DFT results

r2SCAN+D3(BJ) gives Ga₃InSe₃S [P3m1] a lattice constant a of 3.770 Å, a lattice constant c of 16.18 Å, a density of 4.944 g/cm³, a mean distance to the nearest neighbour of 2.468 Å, a shortest distance from Ga to its first shell of neighbours of 2.391 Å and a longest distance from Ga to its first shell of neighbours of 2.611 Å.

PET-OMat-S (machine-learned potential) gives GeBi₂S₄ [I4̄m2] a lowest optical phonon at the zone centre (negative if imaginary) of -169.4 cm⁻¹.

HSE06@PBE predicts that a sheet of AsSbSTe2 (+3% biaxial strain in its plane) (remark: doubtful) has an electron affinity of 4.95 eV.

DFT (PBE) gives TiZrHfGeO₈ [I4̄] (ε_biax = +1% in the (001) plane) an energy relative to the unstrained cell of 2.759 meV/atom and a mean in-plane stress, positive in tension of 4.360 GPa.

DFT (PBE) gives an ultrathin sheet of InSe (uniaxially strained by +4% along a shortest lattice vector) an ionization potential of 5.37 eV.

SevenNet-l3i5 (machine-learned potential) predicts that ScYGaN3 [Cm] has a bulk modulus of 123 GPa.

Experiment gives CdO (Fm-3m) a volume of 12.95 Å³/atom (diffraction). CHGNet 0.3.0 (machine-learned potential) predicts that CdO [P4₂/mnm] has a volume of 17.7 Å³ per atom.

In the lab, unstrained ZnGeN2 (Pna21) shows a volume of 11.40 Å³/atom (diffraction). PET-OMAD-S (machine-learned potential) gives ZnGeN₂ [R3̄m] (ε_biax = +1% in the (101̄0) plane) a volume of 9.6 Å³ per atom.